DFT results

Within PET-OMat-S+D3(BJ) (machine-learned potential), In3AlP3Sb in Cm (remark: without LO-TO splitting) is found to have a top zone-centre optical mode of 405 cm^-1. Within PBEsol, K6OTe2 in Fm-3m (remark: without LO-TO splitting) is found to have a top zone-centre optical mode of 333 cm^-1. Within HSE06, RuCoNi2Si8 in P4/mmm (remark: without LO-TO splitting) is found to have a top zone-centre optical mode of 452 cm^-1. HfV2S2Se3Te in Cm was studied in rVV10, where its ΔHf equals -0.81 eV/atom. ZrS2 in R-3m (at a pressure of 0.5 GPa) was studied in r2SCAN+D3(BJ), where its calculated electronic band gap equals 1.00 eV. Experimentally, ZrS2 (1T octahedral layered, P-3m1) at ambient pressure has a band gap of 1.68 eV. Within PBEsol, CaBr2Cl2 in P-1 is found to have a bulk modulus B0 of 13 GPa. Within HSE06, ordered Rb2S0.5Se0.5 in P4/mmm (remark: without LO-TO splitting) is found to have a top zone-centre optical mode of 156 cm^-1. Within LDA, SnGeSi2O8 in P2/m (remark: doubtful: it includes the strain energy of another functional's geometry) is found to have a ΔHf of -2.44 eV/atom. Within PBEsol, TlCdRhCl6 in P312 (+0.5% biaxial strain in the (10-10) plane) (remark: without LO-TO splitting) is found to have a top zone-centre optical mode of 321 cm^-1. beta-Al2TiO5 (uniaxial strain ε = -1% along [001]) was studied in PET-OMAD-S+D3(BJ) (machine-learned potential), where its average volume per atom equals 10.0 Å3/atom. Ba4Ge3O10 in I4/mmm was studied in rigid-ion Morse (force field), where its VRH shear modulus G equals 60.25 GPa, its Hill-averaged Young's modulus equals 158.9 GPa, its c11 equals 192.9 GPa, its c12 equals 117.9 GPa, its c13 equals 117.8 GPa and its c33 equals 223.0 GPa. Within rVV10, V3ZrS5Te3 in P3m1 (constrained to the Hf3ZrS5Te3 lattice) (remark: without LO-TO splitting) is found to have a top zone-centre optical mode of 294 cm^-1. La3LuS4TeSe in P1 was studied in PET-OMAD-S (machine-learned potential), where its aggregate shear-wave velocity VS equals 1.639 km s⁻¹ and its elastic Debye temperature θD equals 173.1 K. Within PET-MAD-S 1.6 (machine-learned potential), CGe2Pb4Si in I-42m is found to have a VRH shear modulus G of 23.61 GPa, a Hill-averaged Young's modulus of 61.50 GPa, a c11 of 74.84 GPa, a c12 of 41.33 GPa, a c13 of 40.42 GPa and a c33 of 73.43 GPa. Within PET-OMat-S (machine-learned potential), Ba4AsCl5 in Immm is found to have an average volume per atom of 37.7 Å3/atom. Within HISS, SrPtO3 in Imma (-1% (100) biaxial strain) is found to have a calculated electronic band gap of 2.14 eV.